## FeB (Cmcm)
PBE results
volume per atom: 8.0 Å³ per atom
measured: FeB (Pnma): volume 8.23 Å³/atom (300 K, diffraction)